DFT results

LiLaO (P4/nmm, No. 129); HSE; theoretical band gap 0.00 eV
Ca2Cu7S8 (R-3m), no spin; r²SCAN; density 4.51 g cm⁻³; cohesive energy of the solid 3.92 eV/atom; total density of states (TDOS) at EF 0.16 per eV per atom
Na2TaSbO6 (Fm-3m); GGA-PBE; rigidity modulus 108 GPa; Young's modulus 268 GPa
Cr2SbAsO6 (R3, No. 146); HSE; maximum on-site magnetic moment 2.40 μB; net magnetization 0.00 T; FM stabilisation energy against the most favourable competing order -71 meV per magnetic atom
Na2GeWO6 (P21/c); r²SCAN; net spin moment 0.00 μB per atom
Li2CoCrO4 (P3m1, No. 156); r2SCAN+U; maximum on-site magnetic moment 2.38 μB; net magnetization 0.00 T; FM stabilisation energy against the most favourable competing order -93 meV per magnetic atom
TlIO4 (I4_1/a, No. 88); HSE; theoretical smallest direct gap 3.87 eV; density 5.58 g cm⁻³; energy above the lowest-energy combination of other phases 120 meV per atom
MgAu3 (Pmmn, No. 59); r²SCAN; atomic volume 17.3 Å³/atom; vs measured: MgAu3 (Cmcm): volume 16.92 Å³/atom (diffraction)
CsCl-type TiBe; r²SCAN; density 3.76 g cm⁻³; energy above the lowest-energy combination of other phases 27 meV per atom; cohesive energy of the solid 4.40 eV/atom; total density of states (TDOS) at EF 0.24 per eV per atom
brownmillerite-type La2Co2O5; r2SCAN+U; maximal altermagnetic spin-splitting energy 0.13 eV; average altermagnetic (AM) splitting of opposite-spin bands 0.020 eV; stabilization energy of the best altermagnetic state over the best non-altermagnetic state 6.3 meV per magnetic atom
Rb3FeO4 (P-42c, No. 112); GGA-PBE; atomic volume 21.6 Å³/atom
BaSrZrSnO6 (F-43m, No. 216); r²SCAN; atomic volume 14.1 Å³/atom
Tl2Hg3Se3S (Cc, No. 9); HSE06+D3; theoretical band gap 1.80 eV
CsV2F6 (Fd-3m, No. 227); GGA-PBE; atomic volume 16.5 Å³/atom
NaBaAs (P-62m); GGA-PBE; density 4.24 g cm⁻³; energy above the lowest-energy combination of other phases -79 meV per atom; cohesive energy of the solid 2.86 eV/atom
CuHgO2 (P21/c); r2SCAN+rVV10; density 9.66 g cm⁻³; energy above the lowest-energy combination of other phases 34 meV per atom; cohesive energy of the solid 3.21 eV/atom